Simulation summary

crystal; symmetry; case; functional; result; observed
hexagonal cobalt monogermanide; No. 191; -; r²SCAN; bulk modulus B 179 GPa; -
antifluorite dicalcium silicide; -; temperature: 300; r²SCAN; "highest principal lattice thermal conductivity (LTC) at 300 K from an r2SCAN phonon BTE calculation 8.94 W/mK; isotope-pure κ_ph at T = 300 K, averaged over directions (BTE, r2SCAN) 9.16 W/mK; relative weight of four-phonon processes in the scattering of heat-conducting phonons at 300 K (r2SCAN Boltzmann transport) 5.0 %; phonon mean free path at which the normalized cumulative κ_L reaches 0.5 (BTE with r2SCAN, T = 300 K) 38.7 nm; κ_L along a at 300 K (BTE, r2SCAN) 8.94 W/mK; component of the lattice thermal conductivity tensor along b at 300 K (DFT-r2SCAN, BTE) 8.94 W/mK"; -
monoclinic O8Pd3Sn; No. 10; -; HSE; theoretical energy band gap 2.1 eV; -
cubic PtSiTi; No. 216; (100) slab; r²SCAN+rVV10; surface energy γ 2.6 J m-2; -
monoclinic MnO3V; No. 9; -; r²SCAN+U; volume per atom 10 A^3/atom; -
monoclinic LuO4Y; No. 8; -; an optimally tuned hybrid with spin-orbit coupling; theoretical energy band gap 7.1 eV; -
elpasolite BiCs2F6K; -; -; r²SCAN+rVV10; volume per atom 22 A^3/atom; volume 21.83 Å³/atom (diffraction)
tetragonal ordered AlAs0.5P0.5; No. 115; -; r²SCANh, of the electrons alone, at long wavelengths; "birefringence δ 0.004; real part of the refractive index 2.735"; -